DFT results

monoclinic Ag2K2S4Th (C2/m) by SevenNet-l3i5 (machine-learned potential) => formation energy -1.2 eV/atom
orthorhombic BaBiClO2 (Cmcm) by DFT-r2SCAN => ρ_calc 6.220 g/cc, average distance from each atom to its closest neighbor 2.508 angstrom, unit-cell edge length a 5.919 angstrom, unit-cell parameter b 13.07 angstrom, c-axis lattice parameter 5.712 angstrom, mean distance d_avg of the 4 nearest atoms from the Ba site 2.660 angstrom; vs measured: a = 5.88, b = 12.945, c = 5.677 Å (single crystal, single-crystal X-ray diffraction, on the paper's own axes)
tetragonal AlGaN3Sc (I4mm), [001] axis strained by +1.6%, remaining dimensions unchanged by DFT-HSE06 => calculated energy gap 2.0 eV
rhombohedral CeRbS2 (R-3m) by DFT-PBEsol => volume per atom 28 Å³/atom; vs measured: volume 29.77 Å³/atom (293 K, diffraction)
monoclinic ordered RbIBr0.5Cl0.5 (Cm), [001], [010] shear strain component = +3.38% by DFT-r2SCAN => lowest zone-center optical phonon frequency (negative if imaginary) 23.12 cm-1, mean clamped-ion dielectric constant 3.151, orientationally averaged refractive index in the long-wavelength limit 1.775
ZnSiS3 (R-3) by DFT-r2SCAN (remark: doubtful) => mh* (harmonic average over directions) 0.586 m₀
tetragonal CuTi3 (P4/mmm) by PET-OMAD-S (machine-learned potential) (remark: without LO-TO splitting) => maximum zone-center phonon frequency (no LO-TO splitting) 236 cm-1
orthorhombic CN2Nb2V (Amm2) by DFT-r2SCAN => electrical resistivity at 300 K 33 μΩ cm
orthorhombic HNiRb (Cmcm) by DFT-HSE06 (remark: doubtful: the cells may be in different spin or electronic states, so their differences needn't come from the stated change) => volume per atom 23 Å³/atom
tetragonal Ni8Sn (I4/mmm), -1.5% equibiaxial strain in (001) by DFT-HSE06 (remark: doubtful: it relaxed to a cell whose proportions differ from the given one's by over 8%) => magnetic moment per atom 0.6 μB per atom
Rb5AuO2Te (P4/mmm) by LAK => me* 0.92 m₀
rhombohedral Al6As5GaP2 (R3m) by DFT-PBEsol => orientationally averaged refractive index in the long-wavelength limit 3.097
hexagonal GeMn2 (P63/mmc) by DFT-PBEsol (remark: doubtful: two programs disagree under PBEsol) => lowest zone-center optical phonon frequency (negative if imaginary) -54.80 cm-1
orthorhombic ordered Ba0.75Ca0.25 (Pmm2) by DFT (LDA) => volume per atom 49 Å³/atom
tetragonal Br5ClPtTl2 (I4mm) by DFT-PBEsol (remark: doubtful) => mh* (harmonic average over directions) 1.021 m₀
orthorhombic Pb7Te8Zn (Pmmm) by DFT-r2SCAN => mh* (harmonic average over directions) 0.107 m₀
rhombohedral BTO, [1-100] axis strained uniaxially by -0.8% by DFT-r2SCAN => c-axis lattice parameter 6.983 angstrom, ρ_calc 5.979 g/cc, average distance from each atom to its closest neighbor 2.068 angstrom, shortest center-to-vertex distance in the O coordination polyhedron 1.875 angstrom, largest O–ligand distance in the first coordination shell 1.942 angstrom, mean lateral strain ε_lat 0.270 %; vs measured: unstrained BaTiO3 (R3m): a = 5.657, c = 6.957 Å (diffraction); unstrained BaTiO3 (perovskite, P4mm): density 6.02 g/cm³
monoclinic Ba2La2O2S3 (C2/m) by MACE-MPA-0 (machine-learned potential) => volume per atom 26 Å³/atom
rhombohedral InSSeTi (R3m) by DFT-HSE06 (remark: doubtful: it includes the strain energy of another functional's geometry) => formation energy -1.0 eV/atom
tetragonal CdCu2SnTe4 (I-42m) by r2SCAN+rVV10 => volume per atom 30 Å³/atom
monoclinic ordered In0.5Al0.25Ga0.25As0.5Sb0.5 (Pm) by r2SCAN+D4 => formation energy -0.3 eV/atom
monoclinic ordered Cd0.25Zn0.75Se0.5Te0.5 (Cm), (001) plane strained biaxially by +3.6%, remaining dimensions unchanged by DFT-PBEsol => lowest zone-center optical phonon frequency (negative if imaginary) 42.46 cm-1
NaLi2BiCl6 (R3), on the lattice of NaLi2BiBr6 by DFT-PBEsol (remark: without LO-TO splitting) => maximum zone-center phonon frequency (no LO-TO splitting) 324 cm-1
monoclinic AlGaS2Se (Cm) by GW (G₀W₀@HSE06) => calculated Eg (direct) 3.666 eV
PbIn4P4Se (R3m), on the lattice of CdIn4P4Se by DFT-HSE06 (remark: without LO-TO splitting) => maximum zone-center phonon frequency (no LO-TO splitting) 344 cm-1
hexagonal CGeTiZr (P-6m2) by r2SCAN+SOC => volume per atom 15 Å³/atom
monoclinic Co3Ge4Ir (Pm) by DFT-r2SCAN => formation energy -0.1 eV/atom
tetragonal AlGa2PSb2 (I-4m2), cell parameters taken from AlGa2PAs2 by HLE17 => calculated energy gap 1.1 eV
Sr4SbTe2Cl (I4/mmm), -2.4% biaxial strain in the (100) plane by DFT-r2SCAN => lowest zone-center optical phonon frequency (negative if imaginary) 35.27 cm-1
orthorhombic GeNbTi (Ima2) by DFT-PBEsol => volume per atom 16 Å³/atom
tetragonal Bi2Ca2SSr2 (I4/mmm) by PET-OMat-S (machine-learned potential) => lowest zone-center optical phonon frequency (negative if imaginary) 47.05 cm-1
LiZrRhSn (F-43m) by WC => mh* (harmonic average over directions) 0.968 m₀